DFT results

At the GGA-PBEsol level, GaP (gallium phosphide) (R-3m) (-1.5% biaxial strain in the (0001) plane) shows an energy relative to the unstrained cell of 5.834 meV/atom and a mean in-plane stress, positive in tension of -3.010 GPa. Experiment gives AsSe (P21/c) a volume of 26.61 Å³/atom (diffraction). At the LDA level, AsSe (P-3m1) shows a volume of 21.4 Å³/atom. According to GGA-PBEsol, ordered AlAs0.4Sb0.6 (I-4m2) has a mean electron mass of 0.13 m_e. According to PBE+D3(BJ), VMo2WSe8 (P-6m2) has a density of states within about 0.4 eV of the Fermi level of 0.173 states/eV per atom, a spin polarisation near the Fermi level of -21.56 % and a largest spin moment on one atom of 0.789 μB. Measurements on GeO2 (P42/mnm) find a static permittivity of 14.5 (single crystal, in the basal plane, infrared reflectance). According to GGA-PBE, rutile germanium dioxide (P42/mnm) (started as rutile) (remark: doubtful) has a static permittivity of 15.3. At the GGA-PBEsol level, ordered In0.6Ga0.4P0.6As0.4 (R3m) (at 2 GPa) (remark: without LO-TO splitting) shows a top optical phonon of 346 cm-1. At the GGA-PBE level, ordered Hf0.5Zr0.5O2 (P-4m2) (+0.8% biaxial strain in the (110) plane) shows an energy relative to the unstrained cell of 1.501 meV/atom and a mean in-plane stress, positive in tension of 2.819 GPa. According to HSE06@PBE, CsNaGeCl6 (F-43m) has a calculated smallest direct gap of 2.798 eV. At the WC level, a nanosheet of ordered InSe0.75S0.25 (remark: doubtful) shows an ionization energy of 5.98 eV. At the PET-MAD-S 1.6+D3(BJ) (machine-learned potential) level, In4N3Cl3 (Cm) (+0.5% biaxial strain in the (001) plane) shows a volume of 20.5 Å³/atom. At the GGA-PBEsol level, PbSiC2 (P3m1) shows an energy of formation of 0.85 eV/atom. At the GGA-PBE level, PtCuSb (F-43m) shows a calculated band gap of 0.00 eV. According to LDA, HFeSe2 (Pnnm) (+4.5% biaxial strain in the (100) plane, other dimensions held) has a density of states within about 0.2 eV of the Fermi level of 0.565 states/eV per atom, a spin polarisation near the Fermi level of 7.51 %, a largest spin moment on one atom of 0.787 μB, an energy relative to the unstrained cell of 40.17 meV/atom and a mean in-plane stress, positive in tension of 9.813 GPa. When In2Zn3S6 (P3m1) is measured, the band gap is 2.8 eV (optical absorption). At the HSE06 level, In2Zn3S6 (P3m1) shows a calculated smallest direct gap of 0.840 eV. At the GGA-PBEsol level, GeWO5 (Pmma) (remark: doubtful) shows a density of states within about 0.4 eV of the Fermi level of 0.159 states/eV per atom. According to SevenNet-l3i5 (machine-learned potential), KGe3P3 (Pmc21) has a bulk modulus of 17 GPa.